crystal & symmetry & case & functional & remark & result & experiment \\
\hline
ordered AlP$_{0.5}$As$_{0.5}$ & P3m1 & neutral As monovacancy (VAs), under +1.2% of biaxial strain in the (0001) plane, 36-atom cell, from the pure elements & PW91 & doubtful: it includes the strain energy of another functional's geometry & E$_{form}$ 4.1 eV & - \\
ditantalum silicide (Ta$_{2}$Si) & I4/mcm & (100) surface plane, 9.2 Å film & DFT-r2SCAN & - & calculated E$_{gap}$ 0.0 eV & bulk Ta2Si (I4/mcm): band gap = 0 eV (metallic, no gap) \\
LaIrNiAs$_{2}$ & Cmme & - & DFT-PBE & - & average DOS within approximately ±0.4 eV of the Fermi level 0.541 states/eV per atom & - \\
beta-GaAlO$_{3}$ & - & (100) surface plane, 6.0 Å film & HSE06@PBE & - & calculated direct band gap 4.825 eV & GaAlO3 (alloy, R-3c): band gap = 6.45 eV (film, XPS energy-loss onset) \\
ReO3-type molybdenum trioxide & Pm$\bar{3}$m & neutral O monovacancy (VO), 32-atom cell & DFT-PBEsol & - & average DOS within approximately ±0.4 eV of the Fermi level 0.154 states/eV per atom & - \\
Cr$_{2}$SbBr$_{2}$I & Pmm2 & free-standing 2D crystal, 1 layer & DFT-r2SCAN & - & magnetic moment per atom 1.1 μB/atom & - \\
As2Te3 & C2/m & sheet, 3 layers & PBE0@PBE & - & CBM depth below vacuum 3.9 eV & - \\
wurtzite ZnTe & P63mc & (11-20) surface, 4.3 Å film & PET-OMAD-S+D3(BJ) (machine-learned potential) & - & surface formation energy 0.5 J/m2 & ZnTe (F-43m): surface energy = 0.56 J/m² ((110) face, fracture energy, fracture experiments) \\
ordered Sn$_{0.5}$Ge$_{0.5}$S$_{0.5}$Se$_{0.5}$ & Pm & Ge-site In (InGe) (next to 3 S), 1 in 8 & r2SCAN+rVV10 & - & calculated largest energy gap near the Fermi level 0.513 eV; calculated HOMO-LUMO energy gap ΔE$_{HL}$ 0.000 eV & - \\
Li$_{2}$MgTl & Fm$\bar{3}$m & (110) surface plane, 9.4 Å film & PW91 & doubtful: it includes the strain energy of another functional's geometry & surface formation energy 0.5 J/m2 & - \\
TiV$_{2}$TaO$_{8}$ & Pm & - & DFT-r2SCAN & - & avg. distance from V to its 6 NNs 1.973 Å & - \\
shandite-type Co$_{3}$InSnS$_{2}$ & - & - & DFT-PBEsol & - & lattice parameter along the a axis 5.216 Å; c lattice constant 13.39 Å & a = 5.314 Å (rhombohedral) \\